First-principles data

Calculations on intermetallic Nb₂IrPd [#123] with r2SCAN (remark: doubtful) yield a ρ_ab (phonon-limited, 300 K) of 18.73 μΩ-cm, a ρ_c (phonon-limited, 300 K) of 24.75 μΩ-cm, an electron-phonon coupling parameter of 0.844 and a mean free path l_e of conduction electrons at 300 K of 4.968 nm. Calculations on the sodium nickel zinc oxide Na₂NiZnO₄ [#10] (+1.2% uniaxial strain along [100]) with HSE06 (remark: doubtful) yield a calculated band gap of 1.15 eV. Calculations on TaTi3V2Cu2 [Pmm2] with SevenNet-0 (machine-learned potential) yield an average volume per atom of 14.9 Å³/atom. As measured, MgTe (F-43m) has a band gap of 3.5 eV (quoted in the Experimental column of Table 1). With LDA, we obtain for MgTe [F-43m] a calculated band gap of 2.18 eV. Calculations on CaAgPO4 [I-4] with MACE-MPA-0 (machine-learned potential) (remark: without LO-TO splitting) yield an ω_max(Γ) of 942 cm⁻¹. With r2SCAN, we obtain for GeSi₅ [#119] (-1.6% uniaxial strain along [001]) a strain energy of 2.157 meV/atom and a uniaxial stress σ (positive in tension) of -2.054 GPa. With r2SCAN, we obtain for Sc₄Sb₂AsTe [#65] (on the lattice of Sc4Bi2AsTe) (remark: without LO-TO splitting) an ω_max(Γ) of 244 cm⁻¹. With LDA, we obtain for the tungsten molybdenum silicide WMoSi₄ [#129] a mean density of states in a window of roughly ±0.4 eV centred on E_F of 0.110 states/eV per atom. Calculations on Ni6In2N [Fm-3m] with r2SCAN yield an average volume per atom of 11.9 Å³/atom. Calculations on intermetallic Cr₂Co [#227] with r2SCAN (remark: without LO-TO splitting) yield an ω_max(Γ) of 309 cm⁻¹. With HSE06, we obtain for the molybdenum nickel silicide MoNiSi [#74] (remark: doubtful: it includes the strain energy of another functional's geometry) a ΔH_f of -0.47 eV atom⁻¹. With r2SCAN, we obtain for the indium cobalt nickel antimonide In₂CoNiSb₂ [#160] (-0.5% biaxial strain in the (10-10) plane) a mean density of states in a window of roughly ±0.2 eV centred on E_F of 0.297 states/eV per atom, a strain energy of 0.492 meV/atom and an average of the two in-plane principal stresses (tension taken as positive) of -0.805 GPa. With PBEsol, we obtain for the silver bismuth oxide AgBiO₂ [#12] (remark: without LO-TO splitting) an ω_max(Γ) of 579 cm⁻¹. Calculations on the indium gallium aluminum antimonide InGaAl₂Sb₄ [#12] with OFR2 yield a mean density of states in a window of roughly ±0.4 eV centred on E_F of 0.526 states/eV per atom. When SiC (24-layer polytype, R3m) is measured, the volume is 10.37 Å³/atom (diffraction). Calculations on 4H-carborundum with PBEsol yield an average volume per atom of 10.4 Å³/atom. Calculations on SrLaLiSSe₂ [#63] with vdW-DF-C09 (remark: doubtful: it includes the strain energy of another functional's geometry) yield a ΔH_f of -2.02 eV atom⁻¹. With PBEsol, we obtain for intermetallic NbNiCu [#107] a mean density of states in a window of roughly ±0.2 eV centred on E_F of 0.509 states/eV per atom and a ⟨v_F⟩ of 2.195 10⁵ m/s. With SOGGA11, we obtain for Ti6Ni4InGa [I4/mmm] an average volume per atom of 15.8 Å³/atom. With GAM, we obtain for In₃GaN₂As₂ [#8] a ΔH_f of 0.18 eV atom⁻¹. With PBEsol, we obtain for MoSnS₂Te₂ [#5] (remark: doubtful: it relaxed to a cell whose proportions differ from the given one's by over 8%) an orientationally averaged effective hole mass (harmonic average) of 0.277 mₑ. Calculations on the indium antimonide In₂Sb [#194] with PBEsol yield an average volume per atom of 26.2 Å³/atom. With PET-OMat-S (machine-learned potential), we obtain for intermetallic AuPd₂Al₄ [#65] a softest optical mode frequency at q = 0 (negative if unstable) of 71.80 cm⁻¹. With r2SCAN, we obtain for BaCuP [P63/mmc] a ΔH_f of -0.89 eV atom⁻¹. Calculations on the lead cadmium tin telluride Pb₃CdSnTe₅ [#160] with PBEsol yield a softest optical mode frequency at q = 0 (negative if unstable) of 33.61 cm⁻¹.